DFT results

crystal & space group & case & functional & remark & result & measured \\
\hline
fluorite-type Ga$_2$Pt & Fm-3m & -1% axial strain in the [001] direction & TPSS & - & calculated band-gap energy 0.00 eV & unstrained Ga2Pt (CaF2 type, Fm-3m): band gap 0 eV (a metal, no gap) \\
modified-fluorite O$_2$Ru & - & - & DFT (PBEsol) & - & bulk modulus 315 GPa & bulk modulus 399 GPa (cubic Pa-3) \\
CsCl-type RuV & - & +1.5% axial strain in the [111] direction & DFT (r2SCAN) & - & length of lattice vector a 2.992 Å; theoretical density 9.431 g cm⁻³; mean NN distance 2.579 Å; shortest Ru nearest-neighbour distance 2.579 Å; distance from Ru to its farthest first-shell neighbor 2.625 Å; average transverse strain -0.491 % & unstrained RuV (Pm-3m): a = 3 Å (diffraction) \\
O$_3$SiZn & R3c & - & PBEsol+U & - & mean atomic volume 8.4 Å3/atom & O3SiZn (C2/c): volume 11.05 Å³/atom (diffraction) \\
Al$_3$AsGaSb$_3$ & R3m & - & PET-OMAD-S (machine-learned potential) & - & formation energy per atom -0.17 eV per atom & - \\
potassium sodium antimonide (KNa$_2$Sb) & R3m & - & DFT (PBEsol) & - & mean atomic volume 35.7 Å3/atom & - \\
CaTi2O4-type Al$_2$MgO$_4$ & - & +1% axial strain in the [001] direction & DFT (r2SCAN) & - & E$_{strain}$ 0.973 meV per atom; uniaxial tensile stress (negative in compression) 3.628 GPa & - \\
In$_3$Na$_3$S$_5$Se & P31m & - & DFT (r2SCAN) & - & calculated band-gap energy 2.36 eV & - \\
cubic perovskite O$_3$SiSr & - & - & HSE06+BSE & - & real part of the complex refractive index at 589 nm with excitonic effects 2.001 & O3SiSr (monoclinic): refractive index 1.599 (at 589 nm, smaller of two listed indices) \\
As$_2$BiGa$_4$P & I-4 & under biaxial strain of -0.8% in the (110) plane & DFT (r2SCAN) & - & out-of-plane strain normal to (110) 0.436 % & - \\
O$_6$P$_2$Sr & P-31m & - & hybrid DFT (HSE06) & doubtful: it includes the strain energy of another functional's geometry & formation energy per atom -2.48 eV per atom & O6P2Sr (phase not stated): formation enthalpy -2.831 eV/atom (derived from vapour pressure data, Knudsen effusion) \\
niobium chromium nitride (NbCrN) & P4/nmm & -2% axial strain in the [001] direction & hybrid DFT (HSE06) & without LO-TO splitting & highest Γ-point phonon frequency 627 1/cm & - \\
Hg-Sn compound Hg$_7$Sn & Fm-3m & - & hybrid DFT (HSE06) & without LO-TO splitting & highest Γ-point phonon frequency 85 1/cm & - \\
lithium barium silver bromide (LiBa$_2$AgBr$_6$) & R3 & - & DFT (PBEsol) & doubtful & harmonic mean of the directional hole effective masses 1.340 m_e & - \\
Hf2NbN & Cmmm & - & hybrid DFT (HSE06) & without LO-TO splitting & highest Γ-point phonon frequency 668 1/cm & - \\
AlHKSb & R3m & - & AFQMC & - & cohesive energy (E$_{coh}$) 2.841 eV per atom & - \\